Formula & Symmetry & Case & Method & Remark & Result & experiment \\
\hline
Pb₅SSe₂Te₂ & R-3m & R-3m order with 43% unlike pairs & GFN1-xTB (tight binding) & - & E − E(R-3m order, 29% unlike pairs) -2.944 meV/atom & - \\
Al₇NP₃As₃ & R3m & on the lattice of Ga7NP3As3 & GGA-PBEsol & doubtful: the gap is so narrow that the bands may be inverted & me* 0.18 mₑ & - \\
TaNi₂LaO₆ & R3 & - & TASK & - & net magnetic moment μ 0.00 μB per atom & - \\
InKCs₂F₆ & Fm-3m & on the lattice of Cs2KNiF6 & AM05+SOC & - & calculated energy band gap 6.12 eV & - \\
Ga2Al2AsSb3 & Fmm2 & - & PBEsol+D3(BJ) & doubtful: it includes the strain energy of another functional's geometry & formation enthalpy -0.10 eV per atom & - \\
K2TeBrCl5 & I4mm & -1.2% uniaxial strain along [100] & PET-OMat-S (machine-learned potential) & - & cell volume per atom 32.8 A^3/atom & - \\
Ni₆Co₂FeMn & P2₁/m & - & HISS & - & DOS within ~0.4 eV of EF 0.188 states/eV per atom; spin polarisation in the vicinity of the Fermi level -10.33 %; largest local magnetic moment (spin contribution) 3.995 Bohr magnetons & - \\
VPO₅ & P4/nmm & started as P4/n & BEEF-vdW & - & C33 28.31 GPa; C44 10.00 GPa; energy per atom referenced to the P4/nmm structure 0.00 meV/atom; ν (Hill average) 0.258; vL (polycrystal) 5.622 km/s; transverse acoustic velocity vT in polycrystalline form 3.212 km/s & - \\
BiIn₄Se₃ & I4/mmm & on the lattice of In4BiTe3 & HISS & - & DOS within ~0.2 eV of EF 0.350 states/eV per atom & - \\
Zn₅FeSc₆ & Immm & - & r²SCAN & - & cell volume per atom 17.9 A^3/atom & - \\
Fe₃Pd₂Co₃ & P3m1 & - & HSE03 & - & calculated energy band gap 0.00 eV & - \\
rock-salt YN & - & +0.75% uniaxial strain along [001] & GGA-PBEsol & - & cell volume per atom 14.4 A^3/atom & unstrained YN (Fm-3m): volume = 14.65 Å³/atom (diffraction) \\
GaAlN2 & Cm & -1.6% biaxial strain in the (001) plane & HSE06@PBE & - & calculated Eg (direct) 4.406 eV & - \\
In₃Cr₂Hf₃ & Immm & - & HSE03 & not the ground state & cell volume per atom 20.3 A^3/atom & - \\
MnZr₂Mg₂ & I4/mmm & -1% uniaxial strain along [110] & mBEEF & - & DOS within ~0.2 eV of EF 0.722 states/eV per atom & - \\
Ga₂TeS & P4/mmm & at 2 GPa & DFT-LDA & - & calculated energy band gap 0.00 eV & - \\